Computed values

According to HSEsol, cubic antiperovskite Sr3GeO has a computed energy band gap of 0.20 eV. At the r²SCAN level, a nanosheet of Ta2SiS2 (remark: doubtful: it includes the strain energy of another functional's geometry) shows an E_f of -0.68 eV per atom. According to PET-OMat-S (machine-learned potential), Hf2ZrCBN [Pm] (1 + 1 superlattice) has a mean atomic volume of 12.9 Å³/atom. At the rev-vdW-DF2 level, SnGe3Se2S2 [Pm] shows a mean atomic volume of 23.2 Å³/atom. According to AM05, HfZrTi2Nb2N6 [P3m1] (2/2 superlattice) has a near-Fermi-level density of states (DOS, window half-width ≈ 0.4 eV) of 0.385 states/eV per atom. At the PBEsol+U level, a nanosheet of NiClBr (double layer, interlayer rotation 180°, Cl–Cl eclipsed across the interface) shows a largest atomic spin magnetic moment of 1.631 μB. According to MACE-MPA-0 (machine-learned potential), Cd4SSe2Te [Pmmm] has a Voigt–Reuss–Hill shear modulus of 23.04 GPa, a VRH Young's modulus of 60.19 GPa, a highest Γ-point phonon frequency of the simulation cell of 190.2 cm⁻¹, a Poisson's ratio (Voigt–Reuss–Hill average) of 0.307, an isotropic aggregate VP of 3.547 km/s and an aggregate shear-wave velocity VS of 1.873 km/s. At the PET-MAD-S 1.6+D3(BJ) (machine-learned potential) level, ferroelectric lithium tantalate shows a mean atomic volume of 10.3 Å³/atom. In experiments on LiTaO3 (R3c), the volume is 10.56 Å³/atom (diffraction). According to HSE06@PBE, a nanosheet of gallium selenide (GaSe) (untwisted bilayer, Se facing a hollow of the other layer) has a valence band maximum below the vacuum level of 5.86 eV. According to DFT-LDA, a nanosheet of molybdenum ditelluride (MoTe2) has an E_f of -0.26 eV per atom. At the WC level, α-iron shows a magnetization M of 2.07 μ_B/atom. Experimentally, Fe (Im-3m) has a saturation moment per atom of 2.22 μB (bulk). At the GGA-PBE level, vanadium disulfide (VS2) [I-42d] shows a density of 2.522 g/cm^3, an average nearest-neighbor distance of 2.214 angstrom, a lattice constant a of 5.525 angstrom, a lattice parameter c of 9.926 angstrom and an average distance from V to its 4 nearest neighbors of 2.214 angstrom.